First-principles data

formula, symmetry, system, method, remark, result, measured
tribarium silicate, #215, "Sb_Si, substitution level 1/4", r2SCAN meta-GGA, -, theoretical largest energy gap near the Fermi level 1.779 eV; theoretical HOMO-LUMO energy gap ΔEHL 0.598 eV, -
Ag2SiTe3, Cc, "Se substituting for Te (site 1 of 3), 1 in 18", DFT (PBEsol), -, theoretical largest energy gap near the Fermi level 0.276 eV; theoretical HOMO-LUMO energy gap ΔEHL 0.276 eV, -
wolframite-type scandium tantalate, -, -, HSE06 hybrid DFT, -, theoretical largest energy gap near the Fermi level 5.758 eV; theoretical HOMO-LUMO energy gap ΔEHL 5.758 eV, -
Y2MnS4, #141, "In_Y, substitution level 1/8", DD-r2SCANH, -, theoretical largest energy gap near the Fermi level 2.624 eV; theoretical HOMO-LUMO energy gap ΔEHL 2.624 eV; total magnetic moment per cell 20 μ_B; max. atomic spin moment ms 4.516 μ_B, -
MgInGaO4, #74, "Vac_In^{×}, supercell size: 28 atoms", HSE06 hybrid DFT, -, theoretical largest energy gap near the Fermi level 1.762 eV; theoretical HOMO-LUMO energy gap ΔEHL 0.000 eV; total magnetic moment per cell 3 μ_B; max. atomic spin moment ms 0.716 μ_B, -
ordered W0.5Mo0.5Se1.5Te0.5, #164, -, rev-vdW-DF2, -, theoretical largest energy gap near the Fermi level 0.710 eV; theoretical HOMO-LUMO energy gap ΔEHL 0.710 eV, -
HSbS2, P-1, "neutral S vacancy (next to 1 Sb), 32-atom cell", HSE06+D3(BJ), -, theoretical largest energy gap near the Fermi level 1.805 eV; theoretical HOMO-LUMO energy gap ΔEHL 1.805 eV, -
Cs2Cu2ZrTe4, #21, -, HSE06 hybrid DFT, -, theoretical largest energy gap near the Fermi level 2.007 eV; theoretical HOMO-LUMO energy gap ΔEHL 2.007 eV, -
orthorhombic beryllium silicon nitride, -, "Au_Be, substitution level 1/8", DD-r2SCANH, -, theoretical largest energy gap near the Fermi level 3.785 eV; theoretical HOMO-LUMO energy gap ΔEHL 2.303 eV; total magnetic moment per cell 1 μ_B; max. atomic spin moment ms 0.387 μ_B, -
tetragonal strontium molybdate, -, "Ti_Sr, substitution level 1/8", vdW-DF-cx, -, theoretical largest energy gap near the Fermi level 3.106 eV; theoretical HOMO-LUMO energy gap ΔEHL 0.235 eV, -
CsNaTiO3, #63, "Ga_Ti, substitution level 1/8", HSE06 hybrid DFT, -, theoretical largest energy gap near the Fermi level 3.372 eV; theoretical HOMO-LUMO energy gap ΔEHL 1.657 eV; total magnetic moment per cell 1 μ_B; max. atomic spin moment ms 0.817 μ_B, -
delafossite AgInO2, R-3m, "Li substituting for In, 1 in 7", vdW-DF-cx, -, theoretical largest energy gap near the Fermi level 0.880 eV; theoretical HOMO-LUMO energy gap ΔEHL 0.000 eV, "AgInO2 (R-3m): optical gap = 2.1 eV (from a Tauc plot, at an unstated temperature, by diffuse reflectance, on a powder)"
Rb2CuTaS4, #70, "Vac_Rb^{×}, supercell size: 32 atoms", BEEF-vdW, -, theoretical largest energy gap near the Fermi level 2.414 eV; theoretical HOMO-LUMO energy gap ΔEHL 0.000 eV, -
KTlTeSe4, #8, -, DD-PBE0, -, theoretical largest energy gap near the Fermi level 1.181 eV; theoretical HOMO-LUMO energy gap ΔEHL 1.181 eV, -
ordered Ga0.25Al0.75P0.25As0.75, #156, "Vac_Ga^{×}, supercell size: 32 atoms", DFT-LDA, -, theoretical largest energy gap near the Fermi level 0.766 eV; theoretical HOMO-LUMO energy gap ΔEHL 0.000 eV, -
BaO6Br2, #15, -, HSE06 hybrid DFT, -, theoretical largest energy gap near the Fermi level 6.170 eV; theoretical HOMO-LUMO energy gap ΔEHL 6.170 eV, -
wurtzite-derived Mg2PN3, -, "Ni_P, substitution level 1/6", HSE06 hybrid DFT, -, theoretical largest energy gap near the Fermi level 2.707 eV; theoretical HOMO-LUMO energy gap ΔEHL 1.281 eV; total magnetic moment per cell 1 μ_B; max. atomic spin moment ms 0.710 μ_B, "undoped Mg2PN3 (Cmc21): band gap = 5.0 eV (powder, diffuse reflectance)"
barium zirconate, #140, "Ca_Zr, substitution level 1/8", HSE06 hybrid DFT, -, theoretical largest energy gap near the Fermi level 4.351 eV; theoretical HOMO-LUMO energy gap ΔEHL 0.000 eV; total magnetic moment per cell 2 μ_B; max. atomic spin moment ms 0.245 μ_B, "undoped BaZrO3 (cubic perovskite, Pm-3m): band gap = 4.74 eV (UV-visible transmittance)"
K2Li2ZrTe4, #21, -, r2SCAN+D3(BJ), -, theoretical largest energy gap near the Fermi level 1.801 eV; theoretical HOMO-LUMO energy gap ΔEHL 1.801 eV, -
Fr2NaTlF6, #225, "O_F, doped with 16.7% oxygen", HSE06 hybrid DFT, -, theoretical largest energy gap near the Fermi level 3.146 eV; theoretical HOMO-LUMO energy gap ΔEHL 0.255 eV; total magnetic moment per cell 1 μ_B; max. atomic spin moment ms 0.803 μ_B, -
Ba2LuInSe5, P21, -, HISS, -, theoretical largest energy gap near the Fermi level 2.561 eV; theoretical HOMO-LUMO energy gap ΔEHL 2.561 eV, -
In3GaSe4, Pmm2, -, B3LYP, -, theoretical largest energy gap near the Fermi level 1.589 eV; theoretical HOMO-LUMO energy gap ΔEHL 1.589 eV, -
BaZnCr2O8, #148, -, HSE06 hybrid DFT, -, theoretical largest energy gap near the Fermi level 4.077 eV; theoretical HOMO-LUMO energy gap ΔEHL 4.077 eV, -
ullmannite-type IrSbSe, -, "Ge_Sb, substitution level 1/8", HLE16, -, theoretical largest energy gap near the Fermi level 0.690 eV; theoretical HOMO-LUMO energy gap ΔEHL 0.000 eV, -
calcium manganese pyrophosphate, #2, "Cl_O (site 7 of 7), substitution level 1/28", HSE06 hybrid DFT, doubtful, theoretical largest energy gap near the Fermi level 2.477 eV, -
Al2Te3, I41md, "neutral Te vacancy (3-fold site), 40-atom cell", r2SCAN meta-GGA, -, theoretical largest energy gap near the Fermi level 1.187 eV; theoretical HOMO-LUMO energy gap ΔEHL 1.187 eV, undoped Al2Te3 (phase not stated): band gap = 2.5 eV
Rb4CdP2, R-3m, "S substituting for P, 1 in 8", HSE06 hybrid DFT, -, theoretical largest energy gap near the Fermi level 0.903 eV; theoretical HOMO-LUMO energy gap ΔEHL 0.000 eV, -
ordered Hg0.5Zn0.5S0.5Se0.5, #17, "Te_Se, doped with 12.5% tellurium", WC, -, theoretical largest energy gap near the Fermi level 0.237 eV; theoretical HOMO-LUMO energy gap ΔEHL 0.237 eV, -
monoclinic Ga2S3, Cc, "Se substituting for Ga (site 2 of 2), 25% Se", MS2, -, theoretical largest energy gap near the Fermi level 1.941 eV; theoretical HOMO-LUMO energy gap ΔEHL 0.000 eV, "undoped Ga2S3 (α, monoclinic, Cc): optical gap = 3.44 eV"
LaYCu2O2Te2, #99, "Cu_Y^{×}, supercell size: 32 atoms", PBE0, "doubtful: the moment doesn't fit the electron count, so bands are partly filled on this k-mesh", theoretical largest energy gap near the Fermi level 1.981 eV; theoretical HOMO-LUMO energy gap ΔEHL 0.000 eV; total magnetic moment per cell 1 μ_B; max. atomic spin moment ms 0.100 μ_B, -
CaGeP2O8, #15, -, HSE06 hybrid DFT, -, theoretical largest energy gap near the Fermi level 6.433 eV; theoretical HOMO-LUMO energy gap ΔEHL 6.433 eV, -
Ba5Ta4O15, P-3m1, "Cu substituting for Ta (3-fold site), 1 in 4", HSE06 hybrid DFT, -, theoretical largest energy gap near the Fermi level 2.932 eV; theoretical HOMO-LUMO energy gap ΔEHL 1.339 eV, "undoped Ba5Ta4O15 (P-3m1): band gap = 4.5 eV (powder, diffuse reflectance)"